Simulation summary

r²SCAN predicts that Zr₂V₃W₄Mo (space group Cmm2, #35) (+3% uniaxial strain along [010]) has an electronic DOS in a window of about ±0.2 eV centered on the Fermi energy of 0.882 states/eV per atom, a strain-induced change in total energy of 9.260 meV/atom and a uniaxial stress σ (positive in tension) of 6.593 GPa.
GGA-PBEsol predicts that Fe₂MnPd₃Ni₂ (space group Amm2, #38) (remark: not the ground state) has a density of 9.823 g/cm3, a ⟨d_NN⟩ of 2.545 Å, a length of lattice vector a of 3.722 Å, a b of 7.493 Å, a lattice parameter c of 7.314 Å and a mean Mn-site bond distance (CN = 12) of 2.647 Å.
LDA gives Ge₂BiSbTe₅ (space group R3m, #160) (remark: doubtful: it includes the strain energy of another functional's geometry) a ΔE_f of -0.1 eV atom⁻¹.
rSCAN gives ScTaO4 (space group P-4m2) a ΔE_f of -3.4 eV atom⁻¹.
LDA gives zinc-blende aluminium phosphide an incompressibility of 87 GPa. In the lab, it shows a bulk modulus of 95 GPa.
GGA-PBEsol predicts that a sheet of ZrSnS2Se2 (+1% uniaxial strain along a shortest lattice vector) has a length of lattice vector a of 3.713 Å, a b of 6.509 Å, a ⟨d_NN⟩ of 2.590 Å, a vertical height h between the lowest and highest atoms of 3.197 Å, a shortest Se–neighbor distance in the first coordination shell of 2.683 Å and a longest Se bond length in the first coordination shell of 2.733 Å.
GGA-PBEsol gives LaSnAlTiO₆ (space group F4̄3m, #216) (-1.2% uniaxial strain along [001]) a density of 6.314 g/cm3, a ⟨d_NN⟩ of 2.056 Å, a shortest Sn–neighbor distance in the first coordination shell of 2.704 Å, a longest Sn bond length in the first coordination shell of 2.725 Å and an average transverse strain of 0.366 %.
HSE gives a sheet of ZrSe2 an IP of 5.9 eV.
GGA-PBE gives body-centered cubic vanadium metal (at 20 GPa) an electronic DOS in a window of about ±0.2 eV centered on the Fermi energy of 1.605 states/eV per atom, a mean magnitude of the group velocity on the Fermi surface of 4.346 10⁵ m/s, a Drude ħω_p (rms average over x, y and z) of 8.910 eV and a direction-averaged resistivity scaling figure of merit (ρ_0λ) of 3.201 10⁻¹⁶ Ω m². In experiments on V (Im-3m) at ambient pressure, the plasma energy is 5.29 eV (from infrared Drude fit, optical).
MACE-MPA-0 (machine-learned potential) gives ordered In₀.₇₅Al₀.₂₅Sb (space group R3m, #160) a cell volume per atom of 34 Å^3/atom.
GGA-PBEsol gives Sr₂MnFeO₆ (space group P4/mmm, #123) a length of lattice vector a of 5.381 Å, a lattice parameter c of 3.783 Å, a density of 5.791 g/cm3, a ⟨d_NN⟩ of 2.053 Å, a shortest Mn–neighbor distance in the first coordination shell of 1.892 Å and a longest Mn bond length in the first coordination shell of 1.905 Å.
PET-OMAD-S (machine-learned potential) predicts that TaW (space group Cmmm, #65) (-1.5% uniaxial strain along [100]) has a strain-induced change in total energy of 2.133 meV/atom and a uniaxial stress σ (positive in tension) of -2.803 GPa.
r²SCAN gives PdNi3Si8 (space group Cmmm) an electronic DOS in a window of about ±0.4 eV centered on the Fermi energy of 0.272 states/eV per atom.
HSE06+D3(BJ)-ATM predicts that Zr3TiO8 (space group Amm2) has a computed E_g^dir of 4.460 eV.
GGA-PBEsol predicts that antifluorite Rb2S (space group Fm-3m) (at 2 GPa) has a computed bandgap of 2.2 eV.
WC predicts that a sheet of PbBi2Se4 (+3% uniaxial strain in its plane, at right angles to a shortest lattice vector, other dimensions held) has a computed bandgap of 0.8 eV.
rev-vdW-DF2 gives PdSbI (space group Pca2₁, #29) (-1.5% biaxial strain in the (001) plane) a cell volume per atom of 27 Å^3/atom.
PBE+U predicts that ScFe₂VO₆ (space group Cmc2₁, #36) has a net magnetization of 0.0 μB per atom.
MACE-MPA-0 (machine-learned potential) gives MnFe₂Ni₃ (space group P2/m, #10) a ΔE_f of 0.0 eV atom⁻¹.
LDA predicts that Cd₄SnSeTe₄ (space group P4mm, #99) (on the lattice of Pb4SnSeTe4) has a computed bandgap of 0.0 eV.
GGA-PBEsol predicts that Fe₂PtNi₂ (space group Cm, #8) (+1.5% biaxial strain in the (001) plane) has a net magnetization of 1.4 μB per atom.
HSE06@PBE gives SnGe₂SiO₈ (space group Pm, #6) (-4.5% uniaxial strain along [010]) a computed bandgap of 4.0 eV.
GGA-PBE predicts that LaYRh₆Ga₄ (space group P6/mmm, #191) has a cell volume per atom of 18 Å^3/atom.
GGA-PBE predicts that SnGeSi₄N₈ (space group Pm, #6) (+2.4% biaxial strain in the (001) plane) has a m_h* (harmonic average over directions) of 1.229 m₀ and an avg. in-plane stress (+ = tension) of 7.374 GPa.
HSE06@PBE gives BaHfN₂ (space group R3m, #160) (+2.4% biaxial strain in the (0001) plane, other dimensions held) a computed bandgap of 2.5 eV. Experimentally, unstrained BaHfN2 (P4/nmm) has a band gap of 2.17 eV (polycrystal, optical absorption edge).
rev-vdW-DF2 gives boron nitride (BN) (space group P6̄m2, #187) a computed bandgap of 4.3 eV. In experiments on BN (P-6m2), the optical gap is 6.04 eV (deep-UV cryogenic micro-photoluminescence of the exciton).
HSE gives SnPbS2 (space group Pmn21) a computed E_g^dir of 1.579 eV.
GGA-PBE gives zinc-blende hafnium monocarbide (space group F4̄3m, #216) (-1.5% uniaxial strain along [001]) (remark: doubtful) an average electron effective mass of 0.58 m₀.
LDA predicts that TeMoO₆ (space group P4mm, #99) (remark: doubtful: the gap is so narrow that the bands may be inverted) has a m_h* (harmonic average over directions) of 1.483 m₀.
SevenNet-l3i5 (machine-learned potential) gives RbSnF₃ (space group Pm3̄m, #221) an incompressibility of 44 GPa.
PBE+D3(BJ) predicts that ordered GaTe₀.₅Se₀.₅ (space group P3̄m1, #164) (+1.2% biaxial strain in the (0001) plane) has a lowest zone-center optical phonon frequency (negative if imaginary) of 12.73 cm^-1.
LDA predicts that alpha-PbO (space group P4/nmm) has a cell volume per atom of 19 Å^3/atom. As measured, it has a volume of 19.64 Å³/atom (diffraction).